Within PET-OMAD-S+D3(BJ) (machine-learned potential), Al2AsSb [P3m1] (under uniaxial strain of +2% in the [1-100] direction) (remark: without LO-TO splitting) is found to have a maximum zone-center phonon frequency (no LO-TO splitting) of 360 cm^-1. TiGeSi [F222] (under uniaxial strain of -1.5% in the [100] direction) was studied in CHGNet 0.3.0 (machine-learned potential), where its cell volume per atom equals 15.1 Å³/atom. CsCl-type PdMn was studied in WC (remark: not the ground state), where its electronic density of states near the Fermi level (within about 0.2 eV) equals 0.562 states/eV per atom, its average Fermi velocity equals 5.913 10⁵ m/s, its spin polarization near the Fermi level equals -41.74 % and its maximum local spin moment equals 3.847 μ_B. Measurements on PdMn (P4/mmm) find an ordered moment of 4.4 μB (for Mn, neutron diffraction). Within PBE, Ni4SiGe3 [Pm] (remark: doubtful: it includes the strain energy of another functional's geometry) is found to have a formation enthalpy of -0.32 eV/atom. Within PBEsol, rock-salt silicon carbide (remark: without LO-TO splitting) is found to have a maximum zone-center phonon frequency (no LO-TO splitting) of 444 cm^-1. Experimentally, SiC (3-layer polytype, F-43m) has a highest zone-centre phonon of 795 cm⁻¹ (Raman). In3GaN4 [Pm] was studied in PBEsol, where its cell volume per atom equals 14.4 Å³/atom. Within r2SCAN, tungsten disulphide (WS2) [P63/mmc] (remark: doubtful: it includes the strain energy of another functional's geometry) is found to have a formation enthalpy of -0.93 eV/atom. Experiment gives WS2 (P63/mmc) a formation enthalpy of -259.4 kJ/mol (thermochemical tables). Within PW91, HfTi2NbN4 [P2/m] (under 12 GPa) is found to have an electronic density of states near the Fermi level (within about 0.2 eV) of 0.409 states/eV per atom. Within SevenNet-0 (machine-learned potential), CoPd2NiGe4 [Pm] (under uniaxial strain of +0.75% in the [001] direction) (remark: doubtful: it relaxed to a cell whose proportions differ from the given one's by over 8%) is found to have an E_strained − E_unstrained of 0.152 meV per atom and a uniaxial stress (tension positive) of 0.452 GPa. Within PBE, sodium germanate (Na2GeO3) [Cmc21] ((001) in-plane biaxial strain of +2.25%) is found to have a cell volume per atom of 15.0 Å³/atom. As measured, unstrained Na2GeO3 (Cmc21) has a volume of 13.78 Å³/atom (diffraction). AuNiSe2 [Amm2] was studied in PBE, where its electronic density of states near the Fermi level (within about 0.4 eV) equals 0.837 states/eV per atom. Ag4Cu3Al [Pmm2] ((100) in-plane biaxial strain of +3%) was studied in LDA, where its calculated E_gap equals 0.00 eV. CaNi2P2 [I4/mmm] was studied in PBEsol (remark: without LO-TO splitting), where its maximum zone-center phonon frequency (no LO-TO splitting) equals 380 cm^-1. Zr4CoP [P4/mcc] was studied in PBE, where its cell volume per atom equals 18.6 Å³/atom. Within SevenNet-0 (machine-learned potential), niobia (Nb2O5) [Cmmm] is found to have a cell volume per atom of 14.4 Å³/atom. In the lab, Nb2O5 (C2/c) shows a volume of 11.91 Å³/atom (diffraction). AlPN2 [P3m1] was studied in LDA, where its electronic density of states near the Fermi level (within about 0.4 eV) equals 0.165 states/eV per atom.